CuGeSiP3 (Cc), temperature: 300, doping: 20 by r2SCAN's bands with HSE06's correction to the gap (with spin-orbit coupling) → calculated band gap with spin-orbit coupling, negative for an overlap 0.88 eV
Ba2AuBi2 (Imm2) by GGA-PBE → formation energy -0.78 eV per atom
Na3Hg2 (P42/mnm) by r²SCAN → volume 27.1 Å³ per atom [expt.: volume = 27.57 Å³/atom (193 K, diffraction)]
F5 Sb1 (I4/m) by r²SCAN → density 4.24 g/cm³, cohesive energy 3.56 eV/atom